Calculated properties

PBE+U gives TiSiO4 [F-43m] a bulk modulus of 106 GPa. PET-OMAD-S (machine-learned potential) predicts that W2Ta3 [Fmmm] (-2% uniaxial strain along [100]) has an energy relative to the unstrained cell of 3.805 meV/atom and a uniaxial stress, positive in tension of -3.760 GPa. DFT-PBEsol gives tetragonal Mn2Sb [P4/nmm] (+3% uniaxial strain along [001]) a density of states within about 0.4 eV of the Fermi level of 0.862 states/eV per atom and a largest spin moment on one atom of 3.272 μB. In the lab, unstrained Mn2Sb (Cu2Sb type, P4/nmm) shows an ordered moment of 2.13 μB (for Mn, M(I) site). BLYP gives WMoP₃Bi [Cm, No. 8] a formation energy of 0.06 eV per atom. revTPSS gives ordered Sc$_{0.6}$In$_{0.4}$N [I4/mmm, No. 139] a theoretical band gap of 0.39 eV. DFT-PBE predicts that MgCuO₂ [Ama2, No. 40] has a net magnetic moment of 0.23 μB per atom. rev-vdW-DF2 predicts that ordered In$_{0.5}$Ga$_{0.5}$N [R$\bar{3}$m, No. 166] has a formation energy of 0.07 eV per atom. DFT-PBEsol gives ordered Hf$_{0.25}$Zr$_{0.5}$Ti$_{0.25}$N [P2/m, No. 10] (+2.4% biaxial strain in the (001) plane) a density of states within about 0.2 eV of the Fermi level of 0.375 states/eV per atom, an energy relative to the unstrained cell of 17.25 meV/atom and a mean in-plane stress, positive in tension of 10.47 GPa. DFT-PBEsol predicts that WPbLi$_2$O$_6$ [P4/m, No. 83] has a bulk modulus of 131 GPa. DFT (LDA) gives Si2CO6 [C2] (+2.4% uniaxial strain along [010]) a mean electron effective mass of 0.55 electron masses. DFT-PBE gives CoMnLi$_2$P$_2$ [P$\bar{4}$m2, No. 115] (+1% biaxial strain in the (001) plane, other dimensions held) a lowest optical phonon at the zone centre (negative if imaginary) of 224.8 cm⁻¹. DFT-PBEsol gives Li2SmNd [Fm-3m] a density of states within about 0.2 eV of the Fermi level of 4.316 states/eV per atom, a mean Fermi velocity of 0.740 10⁵ m/s, a spin polarisation near the Fermi level of 80.56 % and a largest spin moment on one atom of 5.963 μB. MACE-MPA-0 (machine-learned potential) gives Ge2Sb2SeTe4 [Cm] a formation energy of -0.11 eV per atom. DFT-r2SCAN predicts that GaScYN$_3$ [Imm2, No. 44] has a mean electron effective mass of 0.39 electron masses. DFT-PBE predicts that Hg$_7$S$_2$Se$_5$ [R3m, No. 160] has a volume of 29.7 Å³ per atom. HSE06@PBE gives InAlP2 [Cm] a theoretical band gap of 2.22 eV. As measured, Al0.5In0.5P (alloy, F-43m) has a smallest direct gap of 2.69 eV (film, 5 K).